Simulation summary

According to hybrid DFT (HSE06), Li3InSiSe5 in No. 33 has a calculated bandgap energy of 3.08 eV.
According to hybrid DFT (HSE06), KTlO2 in No. 166 has a calculated bandgap energy of 2.11 eV.
At the hybrid DFT (HSE06) level, C3H10PO3N in No. 4 shows a calculated bandgap energy of 7.47 eV.
According to hybrid DFT (HSE06), MgAl28O42 in No. 146 has a calculated bandgap energy of 3.12 eV.
At the hybrid DFT (HSE06) level, Li53N18H in No. 156 shows a calculated bandgap energy of 2.40 eV.
At the an optimally tuned hybrid with spin-orbit coupling level, Ga2TaSbO8 in C2/c shows a calculated bandgap energy of 5.49 eV.
According to hybrid DFT (HSE06), LiSiSe2 in P-1 has a calculated bandgap energy of 2.57 eV.
According to DFT (r2SCAN), CoNiPt2 in No. 123 has a calculated bandgap energy of 0.00 eV.
At the hybrid DFT (HSE06) level, Lu2Mg3O6 in C2/m shows a calculated bandgap energy of 5.84 eV.
At the hybrid DFT (HSE06) level, Cu2Si2O5 in No. 13 shows a calculated bandgap energy of 4.00 eV.
According to DFT (r2SCAN), ordered W0.5Mo0.5O3 in No. 14 has a calculated bandgap energy of 1.98 eV.
At the hybrid DFT (HSE06) level, K2CaSnO4 in P2/c shows a calculated bandgap energy of 4.28 eV.
At the hybrid DFT (HSE06) level, GdHf3Ti8O23Cl in P1 shows a calculated bandgap energy of 4.56 eV.
According to hybrid DFT (HSE06), PbBi in No. 63 has a calculated bandgap energy of 0.00 eV.
At the DFT (r2SCAN) level, WFe42Si13As2 in No. 107 shows a calculated bandgap energy of 0.00 eV.
According to DD-r2SCANH with spin-orbit coupling, Lu2Si2O7 in C2/m has a calculated bandgap energy of 8.25 eV. As measured, it has an optical gap of 7.15 eV (10 K, exciton peak in synchrotron VUV luminescence excitation).